Q: What does r2SCAN+SOC give for a neutral Rh vacancy (8-fold site) in Y3ZrRh4 (space group P4/mmm) (32-atom cell, from the pure elements) (remark: doubtful: it includes the strain energy of another functional's geometry)?
A: The E_f is 1.71 eV.

Q: What does PBEsol give for IrGeSe (space group P2₁)?
A: The minimum optical phonon frequency ω_min at the Γ point (imaginary modes negative) is 96.57 cm^-1.

Q: What does r2SCAN give for Zr2VCu3 (space group R-3m)?
A: The crystallographic density D_x is 7.490 g/cm^3, the ⟨d_NN⟩ is 2.678 Å, the lattice parameter a is 5.052 Å, the c-axis lattice parameter is 12.76 Å and the average distance between Cu and its 12 nearest neighbours is 2.775 Å.

Task: estimate the HISS result for the neutral point defect V_Se in a sheet of CaMgP₂Se₆ (30-atom cell) (remark: doubtful).
Answer: ionization energy 7.21 eV

Task: estimate the AM05 result for the point defect Rh_Fe in ε-FeSi (1 in 32) (remark: doubtful: the moment doesn't fit the electron count, so bands are partly filled on this k-mesh).
Answer: net magnetic moment of the simulation cell (spin only) 24.26 Bohr magnetons and largest atomic spin magnetic moment 1.170 Bohr magnetons

Q: What does PBEsol give for V₃FeMn₂Ge₂N₂ (space group Fmm2) (remark: doubtful)?
A: The net magnetic moment μ is 0.25 μB per atom.

Q: What does r2SCAN give for the neutral point defect V_Zn (next to 8 Hf, 2 Mn and 4 Zn) in Hf₆MnZn₅ (space group Immm) (24-atom cell, from the pure elements)?
A: The E_f is 1.90 eV.

Q: What does AK13 give for the point defect Sb_Te (site 2 of 3) in Cd₃SeTe₂ (space group P4̄m2) (1 in 8)?
A: The calculated max. energy gap near E_F is 1.528 eV and the calculated E_gap (HOMO-LUMO) is 0.000 eV.

Task: estimate the r2SCAN+D3(BJ) result for the neutral point defect Se_S (site 1 of 3) in Hf₄S₃Se₃Te₂ (space group P1) (24-atom cell).
Answer: mean outward relaxation of the nearest neighbours around the defect 0.027 Å and max. displacement of host atoms 0.048 Å

Q: What does PBEsol give for the neutral point defect V_Y in La₂YO₃ (space group P3̄m1) (24-atom cell, from the pure elements)?
A: The E_f is 2.10 eV.

Q: What does PBEsol give for the point defect C_B in NpB₁₂ (space group Fm3̄m) (2.08% C) (remark: doubtful)?
A: The DOS within ~0.4 eV of E_F is 0.397 states/eV per atom, the net magnetic moment of the simulation cell (spin only) is 11.28 Bohr magnetons and the largest atomic spin magnetic moment is 2.575 Bohr magnetons.

Task: estimate the HSE06 result for CsTiO₆I (space group P312).
Answer: lattice parameter a 5.174 Å and c-axis lattice parameter 6.799 Å

Task: estimate the PBEsol result for ZnSe (space group Pmmn).
Answer: ΔH_f -0.57 eV/atom
Experiment gives ZnSe (F-43m) a formation enthalpy of -160 kJ/mol (298 K, thermochemical tables).

Q: What does r2SCAN+D3(BJ) give for Te substituting for I in SbSI (space group C2/m) (1 in 12)?
A: The lattice parameter a is 12.62 Å, the b is 4.077 Å, the c-axis lattice parameter is 8.899 Å, the mean distance between the dopant and its 2 nearest neighbours is 2.932 Å and the atomic volume change ΔΩ/Ω_0 is -0.088 %.

Q: What does PBEsol+DMFT give for the (100) surface plane of MnIr₂Co (space group I4̄m2) (5.5 Å film)?
A: The largest local d moment surviving at long times in the paramagnet is 3.722 Bohr magnetons and the largest instantaneous d-electron local moment is 3.853 Bohr magnetons.

Q: What does PBEsol0 give for GaAlAsSb (space group P3m1) (remark: doubtful: the run may have ended in a false, metastable or unconverged electronic or spin state)?
A: The calculated max. energy gap near E_F is 0.841 eV and the calculated E_gap (HOMO-LUMO) is 0.841 eV.

Q: What does r2SCAN give for the neutral point defect Mnᵢ in Cs₂MnCl₆ (space group Fm3̄m) (36-atom cell)?
A: The max. displacement of host atoms is 0.411 Å.

Q: What does PBEsol give for a neutral O vacancy (4-fold site) in Bi2InO4F (space group C2/m) (24-atom cell, from the pure elements)?
A: The E_f is 3.73 eV.

Q: What does HSE12 give for the (010) surface plane of PbSnSTe (space group P2₁/m) (8.6 Å film)?
A: The calculated band gap is 1.68 eV.

Task: estimate the PBEsol result for the (001) surface plane of RhCo (space group I4₁/amd) (12.9 Å film).
Answer: DOS within ~0.2 eV of E_F 1.710 states/eV per atom, near-E_F spin polarization -16.28 % and largest atomic spin magnetic moment 1.807 Bohr magnetons

Q: What does r2SCAN+D3(BJ)-ATM give for the neutral point defect V_P (next to 2 Al and 2 In) in In₂Al₂N₃P (space group Pm) (32-atom cell, from the pure elements)?
A: The E_f is 1.07 eV.

Task: estimate the PET-MAD-S 1.6+D3(BJ) (machine-learned potential) result for a 2D sheet of In₂Te₅(II) (3 layers).
Answer: energy of cleavage 0.34 J/m²

Q: What does r2SCAN give for the (10-10) surface of Pd2NiAu (space group R-3m) (4.8 Å film)?
A: The E_vac − E_F is 5.10 eV.

Task: estimate the MACE-MPA-0 (machine-learned potential) result for the point defect Co_Pd (site 2 of 2) in VPd₃Au₁₂ (space group P4/mmm) (1 in 6).
Answer: ΔE_sub 1.32 eV

Q: What does LDA give for CaS2C2O6F6 (space group R-3) (remark: doubtful: it relaxed to a cell whose proportions differ from the given one's by over 8%)?
A: The m_e* is 1.02 m₀.

Q: What does r2SCAN give for TaAu (space group P4/mmm)?
A: The lattice parameter a is 2.885 Å, the c-axis lattice parameter is 4.157 Å, the crystallographic density D_x is 18.13 g/cm^3, the ⟨d_NN⟩ is 2.885 Å and the min. internuclear distance is 2.885 Å.

Q: What does HSE06 give for the point defect Cr_W in MnWN₂ (space group P6₃/mmc) (1 in 8)?
A: The DOS within ~0.4 eV of E_F is 0.124 states/eV per atom, the near-E_F spin polarization is 16.91 % and the largest atomic spin magnetic moment is 4.026 Bohr magnetons.

Task: estimate the SOGGA result for the (0001) surface of Nb2V3Mo2 (space group R-3m) (18.7 Å film).
Answer: E_vac − E_F 3.86 eV

Q: What does AM05 give for Mg₅Y₃ (space group Cmmm)?
A: The DOS within ~0.4 eV of E_F is 0.852 states/eV per atom.

Q: What does r2SCAN give for Br substituting for Cl in a sheet of CoO8Cl2 (1 in 6)?
A: The ionization energy is 7.72 eV.

Task: estimate the r2SCAN+D3(BJ)+SOC result for a sheet of CuAlTe2 (space group Pm) (2 layers).
Answer: energy of cleavage 0.34 J/m²

Q: What does HSE06 give for the (0001) surface plane of W₃Te₄ (space group R3̄) (7.8 Å film)?
A: The calculated lowest direct band-gap energy E_dir is 0.256 eV.